First-principles data

Task: estimate the DFT (PBEsol) result for orthorhombic Sr2Ca2SO3 (Imm2, orthorhombic).
Answer: formation energy from the elements -2.57 eV atom⁻¹

Q: What does r2SCAN meta-GGA give for neutral vanadium on the Al site in D03 V3Al (32-atom cell)?
A: The average outward relaxation of the first-neighbor shell around the defect is -0.098 Å and the displacement d_max of the most displaced host atom is 0.098 Å.

Task: estimate the r2SCAN meta-GGA result for tetragonal CaRhSi (100) (P4/nmm, tetragonal) (14.3 Å film).
Answer: surface energy γ 1.21 J/m2

Task: estimate the SOGGA result for tetragonal Mg2ZrFeRh4 (P4/mmm, tetragonal).
Answer: magnetic moment 0.53 μ_B/atom

Task: estimate the AM05 result for the (110) surface of Nb2W2Mo (Fmm2) (6.5 Å film).
Answer: calculated bandgap 0.00 eV

Task: estimate the DFT (PBEsol) result for trigonal Cu2FeAlO4 (10-10) (P-3m1, trigonal) (9.8 Å film) (remark: doubtful: the run may have ended in a false, metastable or unconverged electronic or spin state).
Answer: work function Φ 4.60 eV

Task: estimate the DFT (PBEsol) result for the (001) surface of TiMoAl4 (Imma) (12.1 Å film).
Answer: surface energy γ 1.76 J/m2

Q: What does r2SCAN meta-GGA give for the neutral H vacancy in perovskite caesium calcium hydride (Pm-3m, cubic) (40-atom cell, from the pure elements)?
A: The formation enthalpy is 1.35 eV.

Task: estimate the r2SCAN meta-GGA result for the neutral Ba vacancy (14-fold site) in orthorhombic Ba4Ni (Fdd2, orthorhombic) (30-atom cell, Ni-rich).
Answer: formation enthalpy 1.82 eV

Task: estimate the SevenNet-0 (machine-learned potential) result for neutral In on the Pd site (site 4 of 5) in tetragonal MgPd14In (P4/mmm, tetragonal) (32-atom cell, from the pure elements).
Answer: formation enthalpy -0.54 eV

Q: What does r2SCAN meta-GGA give for rhombohedral ordered CaSn0.75Ge0.25N2 (R-3m, rhombohedral)?
A: The calculated maximum gap around the Fermi energy is 1.865 eV and the calculated electronic gap between occupied and empty levels is 1.865 eV.

Q: What does r2SCAN meta-GGA give for U2Ir2Tl (P4/mbm)?
A: The density of states within about 0.4 eV of the Fermi energy is 1.281 states/eV per atom, the spin polarization near EF is 49.62 % and the max. atomic spin moment ms is 1.841 Bohr magnetons.

Task: estimate the HSE06 hybrid DFT result for orthorhombic CuAl5 (Pmmm, orthorhombic).
Answer: density of states within about 0.2 eV of the Fermi energy 0.290 states/eV per atom

Q: What does HISS give for monoclinic Sr2Ir2Sn (010) (C2/c, monoclinic) (9.1 Å film) (remark: doubtful: it includes the strain energy of another functional's geometry)?
A: The surface energy γ is 1.09 J/m2.

Task: estimate the mTASK result for tetragonal ordered Ga0.25Al0.75Sb (I-42m, tetragonal).
Answer: calculated maximum gap around the Fermi energy 1.743 eV and calculated electronic gap between occupied and empty levels 1.743 eV

Task: estimate the HSE06+D3(BJ) result for monoclinic BiSbSSe2 (P2/m, monoclinic).
Answer: mean atomic volume 25.5 Å³/atom

Task: estimate the PET-OMAD-S (machine-learned potential) result for a neutral W vacancy in TaWSe4 (Pmma) (24-atom cell, from the pure elements) (remark: doubtful: it includes the strain energy of another functional's geometry).
Answer: formation enthalpy 4.22 eV

Q: What does DFT (PBEsol) give for hexagonal NaBC (11-20) (P63/mmc, hexagonal) (5.6 Å film)?
A: The surface energy γ is 1.54 J/m2.

Q: What does DFT (PBEsol) give for tetragonal MgAgCu2 (100) (I-4m2, tetragonal) (5.8 Å film)?
A: The density of states within about 0.2 eV of the Fermi energy is 0.353 states/eV per atom.

Measurements on TiB (Pnma) find a volume of 10.67 Å³/atom (diffraction).
Task: estimate the r2SCAN meta-GGA result for TiB (Cmcm).
Answer: mean atomic volume 10.6 Å³/atom

Task: estimate the r2SCAN meta-GGA result for monoclinic La3InSn3 (001) (C2/m, monoclinic) (14.7 Å film).
Answer: surface energy γ 0.77 J/m2

Task: estimate the DFT-LDA result for monoclinic manganese gallium oxide (110) (C2/m, monoclinic) (5.7 Å film) (remark: not the ground state).
Answer: CBM depth below vacuum 4.37 eV

Task: estimate the HSEsol result for trigonal AuCuIn2Sn4 (P3m1, trigonal).
Answer: density of states within about 0.4 eV of the Fermi energy 0.416 states/eV per atom

Task: estimate the DFT (PBEsol) result for orthorhombic Sr2Pd4GeAs3 (C222, orthorhombic).
Answer: density of states within about 0.4 eV of the Fermi energy 0.516 states/eV per atom